* monoclinic Mg$_4$HgS$_4$Te (Cm, no. 8): MACE-MPA-0 (machine-learned potential) volume 26 Å³/atom
* trigonal Cr$_4$Zn$_2$CAs (P$\bar{3}$m1, no. 164): DFT-HSE06 (remark: doubtful: the cell isn't fully relaxed) net magnetic moment 1.8 μB/atom
* tetragonal Ba$_4$Rh$_2$AgAuN$_2$ (P4/mmm, no. 123), ordered P4/mmm structure with 100% unlike-atom pairs: DFT-r2SCAN volume 25 Å³/atom
* monoclinic B$_6$As$_5$Sb (Cm, no. 8), biaxial ε$_∥$ = -1%, (001) plane: GLLB-SC hole mass (harmonic mean over directions) 0.239 m_e
* WNi7 (Fm-3m), +1.6% uniaxial strain along [111]: DFT-HSE06 (remark: doubtful) net magnetic moment 0.1 μB/atom
* orthorhombic C$_4$H$_6$N$_2$S$_2$Sn (Pmmn, no. 59): rVV10 volume 14 Å³/atom; vs lab value: volume = 13.92 Å³/atom (174 K, diffraction)
* tetragonal ZrNi$_8$ (I4/mmm, no. 139), NSP calculation: DFT-PBEsol density of states within about 0.4 eV of the Fermi level 1.616 states/eV per atom, energy relative to the ferromagnetic start 3.40 meV per Ni atom
* trigonal In$_7$GaSe$_4$S$_4$ (P3m1, no. 156), biaxial ε$_∥$ = -3%, (0001) plane: r2SCAN+D3(BJ) computed band gap 1.5 eV
* tetragonal SrSnO3 (I4/mcm): DFT (LDA) volume 13 Å³/atom; vs lab value: SrSnO3 (Pnma): volume = 13.07 Å³/atom (diffraction)
* trigonal Mg$_8$SSe$_7$ (P3m1, no. 156), biaxial ε$_∥$ = -3%, (0001) plane: vdW-DF-C09 hole mass (harmonic mean over directions) 0.699 m_e
* monoclinic Y$_4$CNS$_2$ (P2/m, no. 10): DFT-PBEsol density of states within about 0.2 eV of the Fermi level 0.210 states/eV per atom
* orthorhombic K$_2$PdF$_3$Cl (Amm2, no. 38): DFT-PBEsol (remark: doubtful) hole mass (harmonic mean over directions) 1.703 m_e